Simulation summary

Ti2TaNbSi8 (Pm)
functional: r²SCAN
mean separation ⟨d⟩ between niobium and its 10 closest neighbors: 2.699 Å
mean separation ⟨d⟩ between tantalum and its 10 closest neighbors: 2.698 Å

orthorhombic Ti$_{3}$Sn(001) surface, t$_{film}$ = 9.4 Å
functional: PBEsol
E$_{surf}$: 1.8 J m-2

Ba2HfZrO6 (P4/mmm), K substituting for Ba, 25% K
functional: PBEsol
remark: doubtful: the moment doesn't fit the electron count, so bands are partly filled on this k-mesh
total spin moment m$_{s}$ of the cell: 0.572 Bohr magnetons
maximum local spin moment: 0.047 Bohr magnetons

Mg$_{2}$CdZnO$_{4}$ (P3m1, trigonal)
functional: PBE
incompressibility: 110 GPa

ordered Cs$_{0.75}$Rb$_{0.25}$F (Pm-3m, cubic), neutral missing fluorine atom (next to 6 Cs), cell size N$_{atoms}$ = 32
functional: PBEsol
total spin moment m$_{s}$ of the cell: 0.964 Bohr magnetons
maximum local spin moment: 0.017 Bohr magnetons

YScCl$_{6}$ (R3, rhombohedral)
functional: PBE+D3(BJ)
lowest zone-center optical phonon frequency (negative if imaginary): 61.85 cm⁻¹

Pd5Cu2 (C2/m)
functional: PBE
density of states N(E) averaged over approximately E$_{F}$ ± 0.2 eV: 1.255 states/eV per atom

FeCo$_{2}$Ni (P4/mmm, tetragonal)
functional: rSCAN
density of states N(E) averaged over approximately E$_{F}$ ± 0.4 eV: 0.710 states/eV per atom
spin polarization around the Fermi energy: -65.25 %
maximum local spin moment: 2.881 Bohr magnetons

triarsenic acid (P-1, triclinic)
functional: rev-vdW-DF2
effective mass of electrons: 0.53 m₀

Cd$_{6}$S$_{5}$Se (P3m1, trigonal), neutral missing sulfur atom (site 1 of 5), 36-atom cell, μ$_{i}$ = μ$_{i}$(pure element)
functional: PBE
remark: doubtful: it includes the strain energy of another functional's geometry
formation energy E$_{f}$: 2.0 eV

Sc$_{2}$InN$_{3}$ (P-3m1, trigonal), neutral scandium-on-indium antisite defect, cell size N$_{atoms}$ = 36
functional: optB88-vdW
theoretical maximum bandgap in the neighbourhood of the Fermi energy: 0.625 eV
theoretical energy gap between occupied and unoccupied states: 0.625 eV

CuPt-ordered In$_{0.5}$Al$_{0.5}$P(11-20) surface (R3m, rhombohedral), t$_{film}$ = 4.0 Å
functional: PBEsol
E$_{vac}$ − E$_{VBM}$: 5.8 eV

Ba$_{2}$TiPbO$_{6}$ (Fm-3m, cubic), nitrogen at the oxygen position, 4.17% N doping
functional: PBEsol
lattice parameter a: 8.271 Å
⟨d⟩ from the doped site to its 2 NNs: 2.071 Å
ΔV/V (per-atom volumes): 0.537 %

TiTaRu$_{2}$(110) surface (Fm-3m, cubic), t$_{film}$ = 6.6 Å
functional: LDA (VWN)
remark: doubtful
density of states N(E) averaged over approximately E$_{F}$ ± 0.2 eV: 0.758 states/eV per atom

chromium tetraboride(110) surface (Immm, orthorhombic), t$_{film}$ = 4.8 Å
functional: PBE
remark: doubtful
density of states N(E) averaged over approximately E$_{F}$ ± 0.2 eV: 0.503 states/eV per atom

w-BN (P63mc), (10-10) surface, 15.5 Å film
functional: PBE
⟨d$_{NN}$⟩: 1.530 Å
slab thickness between the outermost nuclei: 13.89 Å
shortest nearest-neighbor distance: 1.393 Å

NbWS4, sheet
functional: r²SCAN
density of states N(E) averaged over approximately E$_{F}$ ± 0.4 eV: 0.407 states/eV per atom

ordered Al$_{0.75}$In$_{0.25}$P (P-43m, cubic), neutral phosphorus interstitial, cell size N$_{atoms}$ = 32
functional: r²SCAN
remark: doubtful: the moment doesn't fit the electron count, so bands are partly filled on this k-mesh
theoretical maximum bandgap in the neighbourhood of the Fermi energy: 1.149 eV
theoretical energy gap between occupied and unoccupied states: 0.000 eV

fluorite-type strontium chloride(110) surface, t$_{film}$ = 7.3 Å
functional: HSE06@PBE
theoretical minimum direct band gap: 5.586 eV
experimental value: bulk SrCl2 (Fm-3m): band gap 7.5 eV (Cl K and L2)

B$_{4}$N$_{3}$P(11-20) surface (P3m1, trigonal), t$_{film}$ = 4.0 Å
functional: PBEsol
electron affinity: 4.9 eV

ordered Hf$_{0.8}$Zr$_{0.2}$C (C2/m, monoclinic)
functional: r²SCAN
density of states N(E) averaged over approximately E$_{F}$ ± 0.4 eV: 0.127 states/eV per atom

copper aluminum ditelluride (R3m, rhombohedral), neutral copper interstitial, cell size N$_{atoms}$ = 28
functional: LDA
density of states N(E) averaged over approximately E$_{F}$ ± 0.4 eV: 0.159 states/eV per atom

Cd$_{4}$IBr$_{5}$Cl$_{2}$, freestanding sheet
functional: r²SCAN+D3(BJ)
remark: doubtful: it includes the strain energy of another functional's geometry
ΔE$_{mix}$ vs. isostructural 2D Cd$_{2}$I$_{3}$Cl and 2D Cd$_{2}$Br$_{3}$Cl: 0.732 meV atom⁻¹

PbGeSi$_{4}$(11-20) surface (P3m1, trigonal), t$_{film}$ = 4.1 Å
functional: r²SCAN
theoretical energy gap: 0.0 eV

ScVAl$_{2}$(110) surface (Pmmm, orthorhombic), t$_{film}$ = 4.6 Å
functional: MACE-MPA-0 (machine-learned potential)
E$_{surf}$: 1.2 J m-2

NbW$_{2}$S$_{6}$, bismuth at the sulfur position (next to 1 Nb and 2 W) in a sheet, site fraction 1/30
functional: GFN1-xTB (tight binding)
density of states N(E) averaged over approximately E$_{F}$ ± 0.4 eV: 0.529 states/eV per atom

germanium(001) surface (P4$_{3}$2$_{1}$2, tetragonal), 3.6 Å layer with hydrogen surface passivation
functional: PET-OMat-S (machine-learned potential)
surface formation energy with respect to the bulk and H$_{2}$ molecules: 0.233 J m-2

Pb$_{3}$HfZrTiO$_{9}$ (P3m1, trigonal)
functional: mBJ
theoretical energy gap: 3.4 eV

SrCuP (P6$_{3}$/mmc, hexagonal), neutral missing copper atom, cell size N$_{atoms}$ = 24
functional: r²SCAN
average displacement of first-nearest-neighbor atoms away from the defect site: 0.067 Å
max. displacement of host atoms: 0.089 Å

D1a WNi$_{4}$(110) surface, t$_{film}$ = 12.0 Å
functional: PBEsol
E$_{surf}$: 3.0 J m-2

GaAlP2 (R3m), (11-20) surface, 5.8 Å film
functional: PBE
electron affinity: 5.0 eV

ordered Hg$_{0.5}$Zn$_{0.5}$S(11-20) surface (P3m1, trigonal), t$_{film}$ = 5.9 Å
functional: PET-OMat-S+D3(BJ) (machine-learned potential)
E$_{surf}$: 0.4 J m-2